Calculated properties

Calculations on As2Ru (Fm-3m, cubic) with DFT (r2SCAN) yield a crystallographic density D_x of 8.03 g/cm3, an E_compound − E_competing phases of 366 meV atom⁻¹, a cohesive energy of the solid of 4.10 eV/atom and a total DOS at the Fermi energy of 0.53 per eV per atom. Experiment gives As2Ru (anduoite (marcasite type), Pnnm) a density of 8.25 g/cm³. Calculations on CdCrNiO4 (Imma, orthorhombic) with DFT (r2SCAN) yield a volume per atom of 11.2 A^3/atom. Calculations on Cl9Cs3Fe2 (P-3m1, trigonal) with r2SCAN+U+rVV10 yield a maximum local magnetic moment of 3.98 μ_B, a magnetic polarization J of 0.00 T and a magnetic energy difference ΔE = E_other − E_FM (lowest-energy other order) of -64 meV per magnetic atom. Experimentally, Cl9Cs3Fe2 (hexagonal, P63/mmc) has an ordered moment of 4.23 μB (for Fe, 1.6 K, powder neutron diffraction). With r2SCAN+U, we obtain for Fe2O3 (Pna21) a maximum local magnetic moment of 3.90 μ_B, a magnetic polarization J of 0.00 T and a magnetic energy difference ΔE = E_other − E_FM (lowest-energy other order) of -234 meV per magnetic atom. Experiment gives Fe2O3 (Pna21) an ordered moment of 3.7 μB (nanostructure, for Fe, neutron powder diffraction at 200 K) and a saturation moment per atom of 0.09378 μB (nanostructure, 5 K, SQUID magnetometry). With DFT (PBE), we obtain for ClIPb (Pnma, orthorhombic) a ΔH_f of -0.91 eV/atom. With DFT (r2SCAN), we obtain for BOs (P-6m2, hexagonal) a crystallographic density D_x of 16.18 g/cm3, a cohesive energy of the solid of 7.42 eV/atom and a total DOS at the Fermi energy of 0.24 per eV per atom. With r2SCAN+U, we obtain for F6SrTi (R-3m, rhombohedral) a ΔH_f of -3.90 eV/atom. Calculations on BrNNb (R-3m, rhombohedral) with r2SCAN+rVV10 yield a magnetic moment of 0.00 Bohr magnetons per atom. Calculations on ISeV (P-3m1, trigonal) with r2SCAN+rVV10 yield a crystallographic density D_x of 5.30 g/cm3, an E_compound − E_competing phases of 92 meV atom⁻¹ and a cohesive energy of the solid of 3.82 eV/atom. With r2SCANh, we obtain for CaGeO5Sn (C2/c, monoclinic) a calculated smallest direct band-gap energy E_g,dir of 4.41 eV, a calculated band gap in the presence of spin-orbit coupling of 4.42 eV, a crystallographic density D_x of 5.06 g/cm3 and an E_compound − E_competing phases of -17 meV atom⁻¹. Calculations on CsCrF4 (P-1) with r2SCAN+U yield a ΔH_f of -3.10 eV/atom. Calculations on Li3NbO4 (I-42m) (no spin) with DFT (r2SCAN) yield a bulk elastic modulus of 65 GPa. With DFT (r2SCAN), we obtain for Sr3Rh4As4 (R3) a magnetic moment of 0.00 Bohr magnetons per atom. With r2SCAN+rVV10, we obtain for Ac3LuTe6 (R-3c, rhombohedral) a crystallographic density D_x of 7.65 g/cm3, an E_compound − E_competing phases of 75 meV atom⁻¹ and a cohesive energy of the solid of 4.89 eV/atom. Calculations on Ca3O6W (R-3, rhombohedral) with r2SCAN+U yield a ΔH_f of -3.06 eV/atom. Experimentally, Ca3O6W (P21/c) has a formation enthalpy of -2933 kJ/mol (298 K). With DFT (r2SCAN), we obtain for Ni8S8V (Fm-3m, cubic) a maximum local magnetic moment of 1.48 μ_B, a magnetic polarization J of 0.00 T, a Fermi-level spin polarization magnitude of 43 % and a magnetic energy difference ΔE = E_other − E_FM (lowest-energy other order) of 52 meV per magnetic atom. Calculations on NaNbO8V2 (C2/m, monoclinic) with r2SCAN+rVV10 yield a bulk elastic modulus of 44 GPa. With hybrid DFT (HSE06), we obtain for CoNiO2 (P4/mmm, tetragonal) a calculated smallest direct band-gap energy E_g,dir of 3.99 eV. Calculations on Cs3As (Pmmn) with DFT (r2SCAN) yield a magnetic moment of 0.00 Bohr magnetons per atom. With PBEsol, quasi-harmonic to first order, we obtain for LiLuO2 (Pnma, orthorhombic) a c-axis coefficient of thermal expansion α_c at 300 K calculated with PBEsol of 12.1 ppm/K. Calculations on Ni5Be4B (P4/m) with DFT (r2SCAN) yield a magnetic moment of 0.10 Bohr magnetons per atom. With DFT (r2SCAN), we obtain for Ni4PdPt (P4/mmm, tetragonal) a ΔH_f of -0.01 eV/atom. Calculations on Co2Cu3O11W2 (P-1, triclinic) with r2SCAN+U yield a crystallographic density D_x of 6.20 g/cm3 and an E_compound − E_competing phases of 165 meV atom⁻¹. With DFT (r2SCAN), we obtain for KHg2InO4 (P-1) a crystallographic density D_x of 7.42 g/cm3 and a cohesive energy of the solid of 3.04 eV/atom. Calculations on Li9Zr2N6 (C2) with DFT (r2SCAN) yield a magnetic moment of 0.06 Bohr magnetons per atom. With HSEsol, we obtain for AlInTe2 (I4/mcm, tetragonal) a magnetic moment of 0.00 Bohr magnetons per atom. Calculations on CrP2W (P63/mmc, hexagonal) with DFT (r2SCAN) yield a magnetic moment of 0.00 Bohr magnetons per atom. With DFT (r2SCAN), we obtain for CuO2Pb (Pmma, orthorhombic) a volume per atom of 15.3 A^3/atom. With PBE0, we obtain for scheelite-type IO4Rb a calculated smallest direct band-gap energy E_g,dir of 5.50 eV, a crystallographic density D_x of 3.86 g/cm3 and an E_compound − E_competing phases of 99 meV atom⁻¹. As measured, it has a density of 3.918 g/cm³ (289 K). Calculations on Hf5S12Sn2 (C2/m, monoclinic) with r2SCAN+rVV10 yield a binding energy E_b between chains of 444 meV/Å. With r2SCANh, we obtain for BCuS2 (Pca21, orthorhombic) a volume per atom of 14.1 A^3/atom. Calculations on VW8 (I4/mmm, tetragonal) with DFT (r2SCAN) yield a ΔH_f of -0.05 eV/atom.